{"compound": "alpha-GeSe", "space_group": "Pnma", "system": "sheet, 1 layer", "method": "rev-vdW-DF2", "calculated band gap [eV]": 1.14, "expt.": "GeSe (Pnma): band gap 1.26 eV (nanostructure, 4 layers, diffuse reflectance)"}
{"compound": "IrCu", "space_group": "P4/mmm, No. 123", "system": "neutral Cu vacancy, 32-atom cell, Cu-rich", "method": "PET-OMat-S (machine-learned potential)", "formation enthalpy [eV]": 1.41}
{"compound": "NiAgCu2", "space_group": "P21/m, No. 11", "system": "(010) surface, 4.0 Å film", "method": "EAM (force field)", "E_surf [J/m^2]": 1.50}
{"compound": "2H-GaSb", "system": "(10-10) surface, 11.2 Å film", "method": "PBE+D3(BJ)", "electron affinity χ [eV]": 3.83, "expt.": "GaSb (cubic, F-43m): electron affinity 4.06 eV (300 K)"}
{"compound": "Al2SeS", "space_group": "P63mc, No. 186", "system": "atomically thin sheet, 2 layers", "method": "r2SCAN+rVV10", "electron affinity χ [eV]": 4.07}
{"compound": "LaP5", "space_group": "P21/m", "system": "neutral P vacancy (5-fold site), 36-atom cell, La-rich", "method": "PBEsol", "formation enthalpy [eV]": 0.30}
{"compound": "Pt10In2AsP", "space_group": "Pmmm", "method": "LDA", "heat of formation [eV per atom]": -0.41}
{"compound": "InGa2Al3P3As3", "space_group": "Cm, No. 8", "method": "PBEsol", "remark": "doubtful", "static dielectric constant": 12.7}
{"compound": "TaNbAsP", "space_group": "Imm2", "method": "SevenNet-0 (machine-learned potential)", "heat of formation [eV per atom]": -0.73}
{"compound": "B2 MgY", "system": "Ag atom occupying an Y lattice site, 1 in 16", "method": "PBE", "energy of substitution [eV]": 0.53}
{"compound": "delafossite AgAlO2", "space_group": "R-3m, No. 166", "system": "(11-20) surface, 7.2 Å film", "method": "HSE06@PBE", "ionization potential [eV]": 6.12}
{"compound": "TiSn3Se8", "space_group": "P2/m", "method": "r2SCAN+rVV10", "electronic DOS in a window of about ±0.4 eV centered on the Fermi energy [states/eV per atom]": 0.256}
{"compound": "MgZnO2", "space_group": "Cmmm", "system": "(010) surface, 3.9 Å film", "method": "PBE", "workfunction [eV]": 4.81}
{"compound": "Pt3Se4S2", "space_group": "R3, No. 146", "method": "r2SCAN+D3(BJ)-ATM", "remark": "doubtful: it relaxed to a cell whose proportions differ from the given one's by over 8%", "heat of formation [eV per atom]": -0.47}
{"compound": "TiNiGe", "space_group": "Pnma", "system": "(010) surface, 3.7 Å film", "method": "PBE", "workfunction [eV]": 4.16}
{"compound": "TaNb2Co8Al", "space_group": "Cm, No. 8", "method": "PBEsol", "cell volume per atom [Å3/atom]": 11.9}
{"compound": "In", "system": "(110) film, about 13 Å thick", "method": "PBEsol", "lattice parameter a [Å]": 3.721, "length of lattice vector b [Å]": 5.262, "average nearest-neighbor distance ⟨d_NN⟩ [Å]": 3.181, "vertical height h between the lowest and highest atoms [Å]": 10.34}
{"compound": "ZrTiN2", "space_group": "R-3m, No. 166", "system": "Sn atom occupying a Ti lattice site, 1 in 7", "method": "PW91", "electronic DOS in a window of about ±0.4 eV centered on the Fermi energy [states/eV per atom]": 0.375}
{"compound": "MgV2O6", "space_group": "C2/m, No. 12", "system": "(010) surface, 6.9 Å film", "method": "LDA", "electron affinity χ [eV]": 5.27}
{"compound": "CdHg2ZnS4", "space_group": "Cm, No. 8", "system": "(010) surface, 6.2 Å film", "method": "HSE06@PBE", "calculated lowest direct bandgap [eV]": 2.221}
{"compound": "AuInSn2", "space_group": "P4/mmm, No. 123", "method": "r²SCAN", "calculated band gap [eV]": 0.00}
{"compound": "Ga3Al3As3Bi2Sb", "space_group": "Cm, No. 8", "system": "(010) surface, 6.4 Å film", "method": "PBE", "average nearest-neighbor distance ⟨d_NN⟩ [Å]": 2.551, "film thickness (nucleus to nucleus) [Å]": 5.113, "minimum distance between any two atoms [Å]": 2.475}
{"compound": "SnGeSi2O8", "space_group": "Imm2, No. 44", "method": "SevenNet-0 (machine-learned potential)", "cell volume per atom [Å3/atom]": 9.6}
{"compound": "SnSi3", "space_group": "P-4m2", "system": "As substituting for Si (next to 2 Si and 2 Sn), 1 in 24", "method": "r2SCAN+SOC", "remark": "doubtful: it includes the strain energy of another functional's geometry", "energy of substitution [eV]": 0.32}